Computed values

Crystal  Symmetry  Case  Method  Remark  Result  measured
monoclinic MgMnBi<sub>2</sub>S<sub>4</sub>Cl<sub>2</sub>  #12  -  GW (G₀W₀@r2SCAN)  not the ground state  computed largest E<sub>g</sub> near the Fermi energy 2.331 eV; computed gap between the highest occupied and lowest unoccupied levels 2.331 eV  -
monoclinic Ge<sub>2</sub>Si<sub>5</sub>  #12  substitutional aluminum impurity at the silicon site (site 3 of 5), 1 in 30  PBEsol  -  computed largest E<sub>g</sub> near the Fermi energy 0.376 eV; computed gap between the highest occupied and lowest unoccupied levels 0.000 eV  -
cubic HfAuAl  #216  substitutional gallium impurity at the aluminum site, 1 in 16  M06-HF  -  computed largest E<sub>g</sub> near the Fermi energy 5.237 eV; computed gap between the highest occupied and lowest unoccupied levels 5.237 eV  -
orthorhombic Fr<sub>2</sub>Ni<sub>3</sub>S<sub>4</sub>  #69  neutral francium vacancy, 36-atom cell  HSE06  doubtful: the run may have ended in a false, metastable or unconverged electronic or spin state  computed largest E<sub>g</sub> near the Fermi energy 2.240 eV; computed gap between the highest occupied and lowest unoccupied levels 0.000 eV  -
c-Zr<sub>3</sub>N<sub>4</sub>  -  -  BEEF-vdW  -  computed largest E<sub>g</sub> near the Fermi energy 0.755 eV; computed gap between the highest occupied and lowest unoccupied levels 0.755 eV  band gap 1.6 eV (cubic Th3P4 type, direct; spectroscopy combined with theory, soft X-ray spectroscopy)
MgCdSTe  Pmm2  -  HSE06  -  computed largest E<sub>g</sub> near the Fermi energy 1.913 eV; computed gap between the highest occupied and lowest unoccupied levels 1.913 eV  -
tetragonal Ba<sub>2</sub>ZrSnO<sub>6</sub>  #139  substitutional hydrogen impurity at the oxygen site, 1 in 18  HSE06  doubtful: a hybrid seldom loses a moment, so this one has probably kept a false state from its start  computed largest E<sub>g</sub> near the Fermi energy 3.886 eV; computed gap between the highest occupied and lowest unoccupied levels 0.000 eV; total magnetic moment per cell 0.000 μ_B; largest local magnetic moment (spin contribution) 0.000 μ_B  undoped BaZr0.5Sn0.5O3 (alloy, Pm-3m): band gap 4.2 eV (UV-vis diffuse reflectance at room temperature)
monoclinic Cu<sub>2</sub>TeSe<sub>3</sub>  #9  -  DD-RSH-CAM+SOC  -  computed largest E<sub>g</sub> near the Fermi energy 1.008 eV; computed gap between the highest occupied and lowest unoccupied levels 1.008 eV  -
rhombohedral Ca<sub>3</sub>MoO<sub>6</sub>  #148  substitutional sulfur impurity at the oxygen site (site 1 of 2), 1 in 24  r2SCAN+D3(BJ)  doubtful: the cell isn't fully relaxed  computed largest E<sub>g</sub> near the Fermi energy 2.293 eV; computed gap between the highest occupied and lowest unoccupied levels 2.293 eV  -
tetragonal Sr<sub>2</sub>SnO<sub>4</sub>  #138  -  PBEsol+D3  -  computed largest E<sub>g</sub> near the Fermi energy 2.649 eV; computed gap between the highest occupied and lowest unoccupied levels 2.649 eV  Sr2SnO4 (Cmce): optical gap 4.6 eV (roughly, at an unstated temperature, by optical absorption)
monoclinic Al<sub>3</sub>PAs<sub>2</sub>  #5  -  HSE06  -  computed largest E<sub>g</sub> near the Fermi energy 1.998 eV; computed gap between the highest occupied and lowest unoccupied levels 1.998 eV  -
rhombohedral HgGa<sub>4</sub>Sb<sub>4</sub>Te  #160  substitutional bismuth impurity at the antimony site (site 3 of 4), 1 in 16  HSE06  -  computed largest E<sub>g</sub> near the Fermi energy 0.396 eV; computed gap between the highest occupied and lowest unoccupied levels 0.396 eV  -
trigonal K<sub>2</sub>NaRhH<sub>6</sub>  #164  substitutional barium impurity at the potassium site, 1 in 12  r2SCAN  -  computed largest E<sub>g</sub> near the Fermi energy 3.022 eV; computed gap between the highest occupied and lowest unoccupied levels 0.000 eV  -
Pt<sub>2</sub>SSe<sub>3</sub>  -  freestanding sheet  r2SCAN  -  computed largest E<sub>g</sub> near the Fermi energy 1.678 eV; computed gap between the highest occupied and lowest unoccupied levels 1.678 eV  -
CdC2O4  P21/c  Si substituting for C, 1 in 8  HSEsol  -  computed largest E<sub>g</sub> near the Fermi energy 4.345 eV; computed gap between the highest occupied and lowest unoccupied levels 4.345 eV  -
rhombohedral GaAl<sub>4</sub>P<sub>2</sub>As<sub>3</sub>  #160  -  DD-PBE0  -  computed largest E<sub>g</sub> near the Fermi energy 1.875 eV; computed gap between the highest occupied and lowest unoccupied levels 1.875 eV  -
wakefieldite (YVO<sub>4</sub>)  -  substitutional arsenic impurity at the oxygen site, 1 in 24  HSE06  doubtful  computed largest E<sub>g</sub> near the Fermi energy 1.321 eV  undoped YVO4 (I41/amd): band gap 3.8 eV
orthorhombic InAsO<sub>4</sub>  #63  neutral indium vacancy, 36-atom cell  RS-DDH  doubtful  computed largest E<sub>g</sub> near the Fermi energy 1.834 eV  -
BeCd3Zn2Te6  P1  -  HSE06  -  computed largest E<sub>g</sub> near the Fermi energy 1.972 eV; computed gap between the highest occupied and lowest unoccupied levels 1.972 eV  -
monoclinic CrPO<sub>5</sub>  #9  neutral oxygen vacancy (site 1 of 5), 28-atom cell  DD-r2SCANH  -  computed largest E<sub>g</sub> near the Fermi energy 2.117 eV; computed gap between the highest occupied and lowest unoccupied levels 2.117 eV; total magnetic moment per cell 6 μ_B; largest local magnetic moment (spin contribution) 2.407 μ_B  -
rhombohedral Tl<sub>2</sub>InBiBr<sub>6</sub>  #146  substitutional tellurium impurity at the bromine site (site 2 of 2), 1 in 18  r2SCAN  -  computed largest E<sub>g</sub> near the Fermi energy 0.893 eV; computed gap between the highest occupied and lowest unoccupied levels 0.000 eV  -
rhombohedral Mg<sub>2</sub>GaAl<sub>3</sub>O<sub>8</sub>  #160  neutral magnesium-on-aluminum antisite defect, 56-atom cell  PBEsol  -  computed largest E<sub>g</sub> near the Fermi energy 3.550 eV; computed gap between the highest occupied and lowest unoccupied levels 0.000 eV  -
chalcopyrite CuAlTe<sub>2</sub>  -  substitutional silver impurity at the copper site, 1 in 8  HSE06  -  computed largest E<sub>g</sub> near the Fermi energy 2.136 eV; computed gap between the highest occupied and lowest unoccupied levels 2.136 eV  undoped CuAlTe2 (chalcopyrite, I-42d): band gap 2.06 eV (300 K)
trigonal K<sub>2</sub>BaMnV<sub>2</sub>O<sub>8</sub>  #164  neutral manganese-on-vanadium antisite defect, 28-atom cell  B3LYP  -  computed largest E<sub>g</sub> near the Fermi energy 3.359 eV; computed gap between the highest occupied and lowest unoccupied levels 3.359 eV; total magnetic moment per cell 12 μ_B; largest local magnetic moment (spin contribution) 4.407 μ_B  -
InNbO4  P2/c  Sr substituting for Nb, 1 in 4  HSE06  -  computed largest E<sub>g</sub> near the Fermi energy 2.174 eV; computed gap between the highest occupied and lowest unoccupied levels 1.833 eV; total magnetic moment per cell 3 μ_B; largest local magnetic moment (spin contribution) 0.625 μ_B  -
trigonal RuAgF<sub>6</sub>  #163  substitutional oxygen impurity at the fluorine site, 8.33% O  r2SCAN  -  computed largest E<sub>g</sub> near the Fermi energy 0.738 eV; computed gap between the highest occupied and lowest unoccupied levels 0.393 eV  -
Na3VBr6  C2  neutral Br vacancy (site 2 of 3), 30-atom cell  HSEsol  doubtful  computed largest E<sub>g</sub> near the Fermi energy 1.671 eV  -
rhombohedral KNaHg<sub>2</sub>Br<sub>6</sub>  #148  neutral bromine vacancy, 40-atom cell  HISS  -  computed largest E<sub>g</sub> near the Fermi energy 1.743 eV; computed gap between the highest occupied and lowest unoccupied levels 1.324 eV; total magnetic moment per cell 1 μ_B; largest local magnetic moment (spin contribution) 0.435 μ_B  -
NaCl-type MgSe  -  substitutional tin impurity at the selenium site, 1 in 27  r2SCAN+D3(BJ)  -  computed largest E<sub>g</sub> near the Fermi energy 0.488 eV; computed gap between the highest occupied and lowest unoccupied levels 0.000 eV  undoped MgSe (zinc blende, F-43m): band gap 4.05 eV (300 K)
monoclinic Mg<sub>2</sub>Ga<sub>3</sub>AlO<sub>8</sub>  #12  neutral interstitial lithium atom, 28-atom cell  HSE06  -  computed largest E<sub>g</sub> near the Fermi energy 4.577 eV; computed gap between the highest occupied and lowest unoccupied levels 0.000 eV  -
tetragonal Ga<sub>2</sub>Se<sub>2</sub>Te  #109  substitutional chlorine impurity at the tellurium site, 1 in 8  PBEsol+D3  -  computed largest E<sub>g</sub> near the Fermi energy 1.194 eV; computed gap between the highest occupied and lowest unoccupied levels 0.000 eV  -
orthorhombic MgS  #59  substitutional bismuth impurity at the magnesium site (site 2 of 2), 1 in 24  evGW0@r2SCAN  -  computed largest E<sub>g</sub> near the Fermi energy 2.211 eV; computed gap between the highest occupied and lowest unoccupied levels 2.211 eV  -